Computed values

When Tb2BiO2 (I4/mmm) (-1.5% biaxial strain in the (100) plane) is calculated with DFT-PBE, the calculated band gap E_g is 0.0 eV. When Bi3SbTe6 (R-3m) is calculated with PBE0@PBE, the calculated band gap E_g is 0.9 eV. When silver aluminum ditelluride (AgAlTe2) (R-3m) (on the lattice of AuAlTe2) is calculated with DFT (LDA), the calculated band gap E_g is 0.0 eV. When unstrained AgAlTe2 (I-42d) is measured, the band gap is 2.35 eV. When lutetium orthotantalate (LuTaO4) (P-4m2) is calculated with GW (G0W0@PBE) (remark: doubtful), the calculated band gap E_g is 2.3 eV. We ran HSE03 on SbInNi2O6 (R3) (+2% biaxial strain in the (0001) plane) and found that its calculated band gap E_g is 2.3 eV. When Na2LiS3 (Amm2) is calculated with PBE+D3, the calculated band gap E_g is 0.6 eV. When Al2PAs (P3m1) (+3% uniaxial strain along [0001], other dimensions held) is calculated with RPBE, the calculated band gap E_g is 1.4 eV. When KLaSn2O6 (I-42m) is calculated with DFT (r2SCAN), the calculated band gap E_g is 2.4 eV. When VCl2 (C2/m) (+1.5% shear strain between [010] and [001]) is calculated with DFT (LDA), the calculated band gap E_g is 0.9 eV. We ran DFT (r2SCAN) on Zn3SSeTe (P3m1) and found that its calculated band gap E_g is 0.9 eV. When PbSrTi2O6 (P4/mmm) is calculated with hybrid DFT (HSE06), the calculated band gap E_g is 3.2 eV. Measurements on Pb0.5Sr0.5TiO3 (alloy) find an optical gap of 3.55 eV (film). We ran r²SCAN+rVV10 on PbSe (Cmcm) (remark: doubtful: the k-points may have missed a band edge, or a crossing of bands) and found that its calculated band gap E_g is 1.1 eV. Experiment gives PbSe (cubic, Fm-3m) a band gap of 0.27 eV (300 K). We ran HSE06@PBE on a sheet of Bi2S3 and found that its calculated band gap E_g is 1.7 eV. We ran DFT-PBEsol on a sheet of Hf3TiS8 and found that its calculated band gap E_g is 0.6 eV. We ran hybrid DFT (HSE06) on Ga2BN3 (R3) and found that its calculated band gap E_g is 4.0 eV. We ran r²SCANh on HfGeO4 (P-421m) and found that its calculated band gap E_g is 4.2 eV. We ran HSE06@PBE on MgZn3Te4 (P6_3mc) (on the lattice of Zn3CdTe4) and found that its calculated band gap E_g is 2.3 eV. In experiments on unstrained MgZn3Te4 (alloy, F-43m), the band gap is 2.4 eV (UV-vis-NIR transmittance). We ran DFT (LDA) on LaIrGe3 (I4mm) (+2% biaxial strain in the (001) plane) and found that its calculated band gap E_g is 0.0 eV. Measurements on unstrained LaIrGe3 (I4mm) find a band gap of 0 eV (a metal, no gap). When rock-salt magnesium monoxide is calculated with DFT-PBE, the calculated band gap E_g is 4.8 eV. In experiments on it, the band gap is 8.0 eV (rock-salt, approximate value). When TiPtSi2 (P2_1/m) is calculated with WC, the calculated band gap E_g is 0.0 eV. When Pb6SnTe7 (R-3) is calculated with HSE03, the calculated band gap E_g is 0.8 eV. When AlGaN2 (P3m1) is calculated with hybrid DFT (HSE06), the calculated band gap E_g is 4.2 eV. When W2Se3S (Cm) (+0.8% biaxial strain in the (001) plane) is calculated with GW (G0W0@PBE), the calculated band gap E_g is 1.4 eV. When FeCo3 (Cmmm) (+1.5% uniaxial strain along [001]) is calculated with BLYP, the calculated band gap E_g is 0.0 eV. When ditantalum pentoxide (Ta2O5) (Pmm2) (+1% biaxial strain in the (001) plane) is calculated with DFT-PBE, the calculated band gap E_g is 1.9 eV. When unstrained Ta2O5 (phase not stated) is measured, the band gap is 4.0 eV (approximate). When Ti2WSi2Ge4 (C2) (+0.8% uniaxial strain along [010]) is calculated with DFT (LDA), the calculated band gap E_g is 0.0 eV. We ran HSE06@PBE on cubic perovskite AgMgF3 (on the lattice of NaMgF3) and found that its calculated band gap E_g is 4.1 eV. We ran HSE06@PBE on SrGaGeH (P3m1) (+2% biaxial strain in the (10-10) plane) and found that its calculated band gap E_g is 0.7 eV. When KO4I (F-43m) (on the lattice of RbO4I) is calculated with DFT-PBE, the calculated band gap E_g is 2.2 eV. We ran HSE06@PBE on SnSi3O8 (C2/m) and found that its calculated band gap E_g is 5.4 eV. When BaAl2HfO6 (R32) (at 4.5 GPa) is calculated with DFT-PBEsol, the calculated band gap E_g is 3.2 eV. We ran hybrid DFT (HSE06) on Pb2Se2VO8Cl (P21) (at 4 GPa) and found that its calculated band gap E_g is 2.1 eV. As measured, Pb2Se2VO8Cl (monoclinic) at ambient pressure has a band gap of 2.41 eV.